Calculated properties

orthorhombic Fe6La6As12P5 (Fmm2, no. 42); DFT-PBE; volume: 20.3 Å³ per atom
hexagonal HfSrLi2Ge2 (P-62m, no. 189); DFT-PBE (remark: without LO-TO splitting); highest zone-center phonon: 423 cm⁻¹
Mn2SbBr (R3m); rev-vdW-DF2; density of states within about 0.2 eV of the Fermi level: 0.529 states/eV per atom; mean Fermi velocity: 2.417 10⁵ m/s; largest spin moment on one atom: 3.015 μB
InCuAsCl, freestanding sheet; DFT-r2SCAN (remark: doubtful); density of states within about 0.2 eV of the Fermi level: 0.414 states/eV per atom
HgZnSe2 (P3m1); Stillinger-Weber (force field); volume: 25.3 Å³ per atom
rhombohedral ZnMg5S6 (R3, no. 146); DFT (LDA); volume: 21.4 Å³ per atom
triclinic SbAsV2O8 (P1, no. 1); DFT-PBEsol; volume: 11.6 Å³ per atom
orthorhombic PdRb2Te2 (Immm, no. 71), under biaxial strain of +3% in the (001) plane, other dimensions fixed; PET-OMat-S (machine-learned potential) (remark: without LO-TO splitting); highest zone-center phonon: 175 cm⁻¹
Mo2HfTiO8 (Immm); DFT-PBE; calculated band gap: 0.00 eV
tetragonal Zr2LaNaO6 (I-42m, no. 121); SevenNet-0 (machine-learned potential) (remark: without LO-TO splitting); highest zone-center phonon: 772 cm⁻¹
trigonal B3AlN2As2 (P3m1, no. 156); AM05; density of states within about 0.2 eV of the Fermi level: 0.037 states/eV per atom
TaO2, freestanding sheet; DFT-PBE (remark: without LO-TO splitting); highest zone-center phonon: 591 cm⁻¹
tetragonal ThSb2 (P4/nmm, no. 129); PET-OMat-S (machine-learned potential); lowest optical phonon at the zone centre (negative if imaginary): 45.85 cm⁻¹
triclinic Sn2TiSiO8 (P-1, no. 2); DFT-PBEsol; volume: 10.6 Å³ per atom
beta-PbO2 (P42/mnm, no. 136), -0.8% uniaxial strain parallel to [110]; DFT-PBE (remark: without LO-TO splitting); highest zone-center phonon: 587 cm⁻¹; vs lab value: unstrained PbO2 (P42/mnm): highest zone-centre phonon 653 cm⁻¹ (Raman)
rhombohedral AlInSb2 (R-3m, no. 166); DFT (LDA); density of states within about 0.2 eV of the Fermi level: 0.572 states/eV per atom; mean Fermi velocity: 7.860 10⁵ m/s
monoclinic ZrHf2GeO8 (C2/m, no. 12); MACE-MPA-0 (machine-learned potential); volume: 10.8 Å³ per atom
monoclinic Al4MgGeN6 (Cm, no. 8), in the unit cell of MgAl4ZrN6; PBE0@PBE; calculated band gap: 4.60 eV
monoclinic Ga4PAs2Sb (Pm, no. 6); DFT-PBEsol (remark: without LO-TO splitting); highest zone-center phonon: 338 cm⁻¹
tetragonal NiPtFeCr (P4mm, no. 99); DFT-PBE; volume: 12.6 Å³ per atom
InGa2Al3N6 (P3m1); DFT-PBE; formation energy: -0.75 eV per atom
orthorhombic ZrAg2BaTe4 (Cmm2, no. 35); DFT-PBE; volume: 35.6 Å³ per atom
TiB12C2 (R-3m); optB86b-vdW (remark: doubtful: the average over energy may be far from the value at the Fermi level itself, and can even change the other way); density of states within about 0.4 eV of the Fermi level: 0.267 states/eV per atom
WC-type WN, (0001) biaxial strain, ε = +2%; DFT-PBE; mean Fermi velocity: 6.860 10⁵ m/s; energy relative to the unstrained cell: 14.20 meV/atom; mean in-plane stress, positive in tension: 11.63 GPa